DFT results

We ran r2SCAN+U, with faces that a learned potential relaxed and DFT didn't on CsFe4Al7O17 (P63/mmc) and found that its E_form of a 5 nm particle from MLFF-relaxed slabs not re-relaxed in DFT is -2.583 eV per atom.

When Ta₆B₄C₅ (C2/m) (spin-paired calculation) is calculated with r²SCAN, the formation energy per atom is -0.5 eV per atom.

We ran r²SCAN on a (112)-oriented surface of NdMgSi₂ (I4₁/amd) and found that its workfunction is 3.8 eV.

We ran r²SCAN on Ba₃PtO₄ (Pmm2) and found that its volume is 19 Å3/atom.

We ran r²SCAN on Fe2MnSi (Fm-3m) and found that its bulk modulus B0 is 223 GPa.

We ran r2SCAN+rVV10 on a (102)-oriented surface of stannite Cu₂HgSiTe₄ (I-42m) and found that its E_surf is 0.5 J/m2.

We ran r2SCAN+rVV10 on Na₂Mg₇Sn₂As₈ (P-4m2) and found that its modulus of rigidity (G) is 26 GPa and its Young's modulus E is 66 GPa.

We ran r2SCAN+rVV10 on Pb₇MoS₂₄ (Pm) and found that its calculated band-gap energy is 0.0 eV.

We ran r2SCAN+rVV10 on pyrite-type PtAs₂ and found that its formation energy per atom is -0.6 eV per atom. In the lab, it shows a formation enthalpy of -175.7 kJ/mol (powder, 298 K, torsion effusion decomposition pressures).

We ran r2SCAN+U on Rb2UO4 (I4/mmm) and found that its volume is 19 Å3/atom.

We ran r2SCANh on Sr4GeN4 (C2/c) and found that its magnetic moment is 0.0 μB/atom.

We ran r²SCAN on the (31-2) surface of Sc3Hf2N4 (C2/m) and found that its workfunction is 2.9 eV.

When the (0001) surface of Li8Ti18N27 (P-31m) is calculated with r²SCAN, the workfunction is 3.9 eV.

When Ga(OH)₂Cl (P2₁/c) is calculated with derived from HSE06, and from the study of self-trapping (r2SCAN+rVV10, with the carrier's self-interaction removed), with any spin-orbit correction, the calculated energy gap, corrected for any spin-orbit coupling, minus the depth of the self-trapped hole (STH) state measured from the VBM is 2.64 eV.

When CsBeSbSiTe₂ (P222₁) is calculated with HSE06+D3, the magnetic moment is 0.0 μB/atom.

When a (100)-oriented surface of ordered Ge₀.₂₅Si₀.₇₅C (I-42m) is calculated with r2SCAN+rVV10, the E_surf is 3.1 J/m2.

When a (101)-oriented surface of Mn₅Co₆Si (Immm) is calculated with r²SCAN, the E_surf is 2.5 J/m2.

When RbNaTaNCl₄ (Ama2) is calculated with r2SCAN+rVV10, the theoretical density is 3.77 g cm⁻³, the formation energy ΔEcp relative to the most competing phases is 227 meV/atom and the E_coh is 4.19 eV per atom.

When a (131)-oriented surface of Pt₅Ga₃ (Cmmm) is calculated with r²SCAN, the E_surf is 1.4 J/m2.

When ordered HgIn₂SnSe₀.₅S₅.₅ (C2/m) is calculated with r2SCAN+rVV10, the modulus of rigidity (G) is 20 GPa and the Young's modulus E is 54 GPa.

We ran r²SCAN on Zr₃B₂N₂ (P6₃/mmc) and found that its calculated band-gap energy is 0.0 eV.

When the (10-12) surface of Cu3Ta7O19 (P63/m) is calculated with r²SCAN (remark: may be polar), the E_surf is 1.4 J/m2.

We ran r2SCAN+U on Ca5V3O12(OH) (P63) and found that its theoretical density is 3.22 g cm⁻³. As measured, Ca5V3O12(OH) (apatite, P63/m) has a density of 3.204 g/cm³ (X-ray density, from lattice parameters).

When the (311) surface of TaNbSi4 (F222) (slab: large) is calculated with the study of adsorption in BEEF-vdW (on RPBE's structures), the BEEF-vdW ensemble spread of the H* binding energy is 0.12 eV.

When Ni₄O₃ (P2/m) is calculated with RPBE (remark: on (110)), the E_pzc from RPBE is -0.90 V and the areal double-layer capacitance Cdl from DFT-RPBE is 13.8 μF/cm².

We ran r²SCAN on a (20-25)-oriented surface of Zr₂W₃Re (R-3m) and found that its E_surf is 3.2 J/m2.

When PdAg₇ (Fm-3m) is calculated with r²SCAN, the bulk modulus B0 is 113 GPa.

We ran r²SCAN on Zr₂Fe₃Pd (R-3m) and found that its volume is 16 Å3/atom.

We ran r²SCAN on Hf4SbO6(AsO4)3 (Cm) and found that its theoretical density is 5.98 g cm⁻³, its formation energy ΔEcp relative to the most competing phases is 47 meV/atom and its E_coh is 5.82 eV per atom.

We ran r²SCAN on La6UO12 (R-3) and found that its Wulff-averaged surface energy is 0.84 J/m2, its largest {hkl} Wulff area fraction is 50 %, its Wulff shape flatness is 1.23, its Wulff shape elongation is 1, its sphericity of the equilibrium crystal shape is 0.88 and its energy of formation of a 5 nm nanocrystal is -3.612 eV per atom.

When V6ReFe (I4/mmm) is calculated with r²SCAN, the bulk modulus B0 is 199 GPa.

We ran rev-vdW-DF2 on TiNb₂MoO₁₀ (P2/m) and found that its volume is 14 Å3/atom.